Computed values

## erbium palladium sulfide ErPd₃S₄ (Pm-3n, cubic), neutral palladium self-interstitial, simulation box of 32 atoms
GGA-PBEsol results
maximum atomic displacement in the host lattice: 0.378 Å

## PdCrO$_4$(110) slab (I4$_1$md, No. 109), t$_{film}$ = 4.5 Å
GGA-PBEsol results
electron affinity: 6.03 eV

## ilmenite NiTiO$_3$(11$\bar{2}$0) slab, t$_{film}$ = 5.0 Å
r²SCAN results
remark: not the ground state
E$_{vac}$ − E$_{VBM}$: 6.32 eV

## Pd$_5$GaP (P4/mmm, No. 123), gallium-site indium, 1 in every 4 substituted
BEEF-vdW results
electronic density of states near the Fermi level (within about 0.4 eV): 0.216 states/eV per atom

## TlHfSe$_2$Cl(100) slab (P2$_1$/m, No. 11), t$_{film}$ = 8.2 Å
HSE06 results
electron affinity: 3.65 eV

## Rh2Sb (Pnma), (100) surface, 8.5 Å film
rev-vdW-DF2 results
remark: doubtful: it includes the strain energy of another functional's geometry
specific surface energy: 1.17 J/m²

## MgZr$_3$Pt$_2$PdAl$_2$(010) slab (Amm2, No. 38), t$_{film}$ = 6.2 Å
BEEF-vdW results
remark: doubtful
electronic density of states near the Fermi level (within about 0.2 eV): 1.141 states/eV per atom

## SrBi2O6 (P-31m)
GGA-PBEsol results
V/N: 16.0 A^3/atom
observed: volume = 15.77 Å³/atom (diffraction)

## Sc$_3$RhAl$_3$Si$_2$ (P$\bar{6}$2m, No. 189)
r2SCAN+SOC results
electronic density of states near the Fermi level (within about 0.4 eV): 0.332 states/eV per atom

## MgY$_2$CoO$_6$ (R$\bar{3}$, No. 148)
r2SCAN-L results
remark: doubtful: it includes the strain energy of another functional's geometry
E$_{form}$: -2.80 eV atom⁻¹

## Zr$_2$Cu$_3$Ga (Fmmm, No. 69)
r2SCAN-L results
calculated band gap: 0.00 eV

## Mg$_2$NiO$_4$ (Imma, No. 74), nickel-site platinum, 1 in every 4 substituted
r²SCAN results
a: 5.871 Å
unit cell dimension b: 5.841 Å
lattice constant c: 8.395 Å
⟨d$_{NN}$⟩ (dopant site, 6-fold coordination): 2.023 Å
ΔV$_{atom}$/V$_{atom}$: 2.568 %

## Zr4Zn3Al (P4/mmm), (110) surface, 8.6 Å film
GGA-PBEsol results
calculated band gap: 0.00 eV

## tetragonal Heusler MnRh$_2$Sb(100) slab, t$_{film}$ = 8.2 Å
GGA-PBEsol results
electron work function: 4.51 eV

## LaNiCuGa (R3m, No. 160)
HSE12s results
electronic density of states near the Fermi level (within about 0.2 eV): 0.571 states/eV per atom
average Fermi velocity: 4.783 10⁵ m/s

## Ti$_2$MnTe$_6$ (P$\bar{3}$m1, No. 164), neutral titanium antisite on the manganese site, supercell of 36 atoms
BEEF-vdW results
electronic density of states near the Fermi level (within about 0.4 eV): 0.571 states/eV per atom
spin polarization near E$_F$: 8.94 %
cell spin magnetic moment: 9.204 μ_B
largest atomic spin magnetic moment: 3.197 μ_B

## CaNi$_2$SiAs(100) slab (I4mm, No. 107), t$_{film}$ = 6.0 Å
r2SCAN+rVV10 results
remark: doubtful: it includes the strain energy of another functional's geometry
specific surface energy: 1.50 J/m²

## antifluorite Mg2Ge (Fm-3m), (110) surface, 11.2 Å film
rSCAN results
calculated band gap: 0.41 eV
observed: bulk Mg2Ge (Fm-3m): band gap = 0.54 eV (polycrystal)

## RuNi$_2$Al$_3$(101) slab (P4/mmm, No. 123), t$_{film}$ = 11.2 Å
r²SCAN results
specific surface energy: 2.60 J/m²

## Sn5Se5S (C2/m)
PET-OMAD-S (machine-learned potential) results
polycrystalline shear modulus in the Voigt-Reuss-Hill approximation: 16.71 GPa
modulus of elasticity (Hill average): 44.44 GPa
ν$_{VRH}$: 0.330
speed of sound (longitudinal, polycrystalline): 3.335 km/s
aggregate shear-wave velocity V$_S$: 1.681 km/s
θ$_D$^el: 189.3 K

## ZrTi2NbN4 (P4mm), Hf substituting for Ti (site 1 of 2), 1 in 8
r2SCAN-L results
remark: doubtful: it includes the strain energy of another functional's geometry
energy of substitution: -0.05 eV

## La3As2S (P-3m1), (11-20) surface, 12.8 Å film
r²SCAN results
remark: doubtful
electronic density of states near the Fermi level (within about 0.2 eV): 0.428 states/eV per atom

## HfTa$_3$C$_3$ (R3m, No. 160), tantalum-site tungsten (site 3 of 3), 1 in every 12 substituted
SevenNet-0 (machine-learned potential) results
energy of substitution: 1.22 eV

## NbPtGe (Pnma)
v2-sregTM results
electronic density of states near the Fermi level (within about 0.4 eV): 0.587 states/eV per atom

## LiSnS$_2$(10$\bar{1}$0) slab (R$\bar{3}$m, No. 166), t$_{film}$ = 5.4 Å
r2SCAN+D3(BJ)-ATM results
specific surface energy: 0.51 J/m²

## FeNi$_4$(100) slab (C2/m, No. 12), t$_{film}$ = 10.7 Å
GGA-PBEsol results
specific surface energy: 2.71 J/m²

## La$_2$GeMoO$_8$ (I$\bar{4}$, No. 82), neutral oxygen vacancy (next to 1 Ge), 24-atom cell, chemical potentials of the pure elements
WC results
remark: doubtful: it includes the strain energy of another functional's geometry
E$_{form}$: 3.65 eV

## Ru$_3$CoNi$_2$Al$_6$ (I4/mmm, No. 139), neutral aluminum antisite on the ruthenium site (site 2 of 2), supercell of 24 atoms
r²SCAN results
electronic density of states near the Fermi level (within about 0.4 eV): 0.328 states/eV per atom

## MoP$_2$(100) slab (Cmc2$_1$, No. 36), t$_{film}$ = 6.2 Å
LDA results
electronic density of states near the Fermi level (within about 0.2 eV): 0.814 states/eV per atom

## Ni3Ag5 (Cmmm)
r²SCAN results
E$_{form}$: 0.29 eV atom⁻¹

## TiNiGeSi(100) slab (Pmn2$_1$, No. 31), t$_{film}$ = 7.7 Å
GGA-PBEsol results
electronic density of states near the Fermi level (within about 0.2 eV): 0.532 states/eV per atom

## Ca$_6$AuSb$_2$(10$\bar{1}$0) slab (P$\bar{6}$2m, No. 189), t$_{film}$ = 7.1 Å
PET-OMat-S (machine-learned potential) results
specific surface energy: 0.47 J/m²